First-principles data

Task: estimate the HSE06 result for HfZrS2Se2 [Cm] (+0.75% uniaxial strain along [001]).
Answer: computed direct gap E_g,dir 1.177 eV

Task: estimate the PBE0 result for monoclinic CdPbSi2O7 [C2, #5].
Answer: computed direct gap E_g,dir 3.527 eV

Q: What does r2SCAN give for stannite Cu2CdSnS4 [I-42m, #121] ((001) biaxial strain, ε = +1.2%)?
A: The computed direct gap E_g,dir is 0.253 eV.
Measurements on unstrained Cu2CdSnS4 (tetragonal, I-42m) find a band gap of 1.39 eV.

Q: What does PBEsol give for trigonal CdZnSSe [P3m1, #156] (6 GPa)?
A: The computed direct gap E_g,dir is 0.702 eV.
Measurements on Cd0.5Zn0.5S0.5Se0.5 (wurtzite, P63mc) find a band gap of 2.43 eV (film, 300 K, optical transmission).

Q: What does HSEsol give for rhombohedral MgAl2ZrO6 [R32, #155]?
A: The computed direct gap E_g,dir is 5.327 eV.

Task: estimate the r2SCAN result for orthorhombic Ba2ZrTiO6 [Pmm2, #25].
Answer: computed direct gap E_g,dir 3.139 eV

Task: estimate the PBE result for chalcopyrite AgAlSe2 ((110) biaxial strain, ε = +1.5%).
Answer: computed direct gap E_g,dir 1.059 eV
In the lab, unstrained AgAlSe2 (chalcopyrite, I-42d) shows a band gap of 2.55 eV.

Task: estimate the HSE06 result for orthorhombic ordered Ge0.5Si0.5O2 [Cmmm, #65].
Answer: computed direct gap E_g,dir 5.105 eV

Q: What does BLYP give for rhombohedral NaYAsBr [R3m, #160] (8 GPa)?
A: The computed direct gap E_g,dir is 2.127 eV.

Q: What does GW (G₀W₀@PBE) give for cubic HfO2?
A: The computed direct gap E_g,dir is 5.354 eV.
Experimentally, HfO2 (phase not stated) has a smallest direct gap of 5.9 eV.

Task: estimate the LDA result for InGaAl2P4 [P3m1] (+3% biaxial strain in the (0001) plane).
Answer: computed direct gap E_g,dir 0.770 eV

Task: estimate the SCAN result for zinc-blende SiGe [F-43m].
Answer: computed direct gap E_g,dir 2.114 eV

Q: What does WC give for dolomite CaMgC2O6 ((0001) biaxial strain, ε = -1.2%)?
A: The computed direct gap E_g,dir is 5.442 eV.

Task: estimate the GW (G₀W₀@PBE) result for trigonal ordered In0.5Al0.5Sb [P3m1, #156].
Answer: computed direct gap E_g,dir 1.011 eV

Q: What does GW (G₀W₀@PBE) give for monoclinic Ga3PAs2 [Cc, #9]?
A: The computed direct gap E_g,dir is 1.714 eV.

Q: What does HSE06 give for monoclinic Al4PAs2Sb [Cm, #8] (in the unit cell of Ga4PAs2Sb)?
A: The computed direct gap E_g,dir is 1.698 eV.